Simulation summary

PET-OMat-S+D3(BJ) (machine-learned potential) run on orthorhombic N3Br [Cmc21, #36], pressurized to 4 GPa finished: volume = 14.7 Å³/atom
PET-OMat-S (machine-learned potential) run on tetragonal Sc2NbAs3 [I4/mmm, #139] finished: volume = 19.7 Å³/atom
PET-OMat-S (machine-learned potential) run on orthorhombic Nb5Co [Cmmm, #65] finished: volume = 17.0 Å³/atom
r2SCAN run on Nb3W3Mo2 [Cmm2], +2% uniaxial strain along [100] finished: volume = 16.7 Å³/atom
MACE-MPA-0 (machine-learned potential) run on CeCu2Si2 [I4/mmm], at 8 GPa finished: volume = 15.5 Å³/atom; vs experimental value: CeCu2Si2 (I4/mmm) at ambient pressure: volume = 16.59 Å³/atom (198 K, diffraction)
r²SCAN+rVV10 run on orthorhombic W4Nb3ReSn4 [Amm2, #38] finished: volume = 19.2 Å³/atom
PET-MAD-S 1.6 (machine-learned potential) run on monoclinic Ba3Ca3CdAu4 [Cm, #8] finished: volume = 31.3 Å³/atom
PET-OMAD-S (machine-learned potential) run on tetragonal Sc2Pd2Pb [P4/mbm, #127], +1.5% biaxial strain parallel to (110) finished: volume = 19.3 Å³/atom
HSE06 run on monoclinic Ca3WO6 [P21/c, #14], +1.5% biaxial strain parallel to (100) finished: volume = 13.2 Å³/atom; vs experimental value: unstrained Ca3WO6 (P21/c): volume = 12.91 Å³/atom (diffraction)
MACE-MPA-0 (machine-learned potential) run on rhombohedral MnCr2PbSe6 [R3, #146] finished: volume = 22.8 Å³/atom
PET-OMat-S (machine-learned potential) run on orthorhombic Co2RhNi2Al5 [Amm2, #38] finished: volume = 12.2 Å³/atom
PBEsol run on tetragonal UOS [P4/nmm, #129] finished: volume = 15.4 Å³/atom; vs experimental value: volume = 16.48 Å³/atom (diffraction)